Calculated properties

Measurements on BeSO4 (I-4) find a formation enthalpy of -287 kcal/mol (α, 298 K).
Task: estimate the MACE-MPA-0 (machine-learned potential) result for alpha-anhydrous beryllium sulfate.
Answer: formation energy per atom -2.01 eV per atom

Task: estimate the PET-OMat-S (machine-learned potential) result for Zr₃CN₂ (I4/mmm).
Answer: lowest ω_opt(Γ) (< 0 if imaginary) 171.1 1/cm

As measured, SiC (2H, P63mc) at ambient pressure has a band gap of 3.2 eV.
Q: What does DFT (PBE) give for 2H-carborundum (P6₃mc) (at 6 GPa)?
A: The computed E_gap is 2.25 eV.

Q: What does DFT (PBE) give for potassium auride oxide (Pm3̄m) (at 1.5 GPa)?
A: The computed min. direct gap is 0.565 eV.

Measurements on Ga2O3 (C2/m) at ambient pressure find a volume of 10.44 Å³/atom (273 K, diffraction).
Q: What does DFT (PBE) give for alpha-gallium sesquioxide (R3̄c) (at 12 GPa)?
A: The volume is 9.8 Å^3/atom.

Task: estimate the DFT (r2SCAN) result for Al₂AsP (P4̄m2).
Answer: harmonic mean of the directional hole effective masses 0.309 mₑ and AlAs–AlP mixing energy (F4̄3m endmembers as reference) 6.896 meV atom⁻¹

Experiment gives SnO2 (rutile, P42/mnm) a formation enthalpy of -580 kJ/mol.
Q: What does MS2 give for fluorite-type tin(IV) oxide (remark: doubtful: it includes the strain energy of another functional's geometry)?
A: The formation energy per atom is -1.54 eV per atom.

Q: What does DFT (PBEsol) give for GaBP₂ (P4̄m2)?
A: The formation energy per atom is -0.20 eV per atom.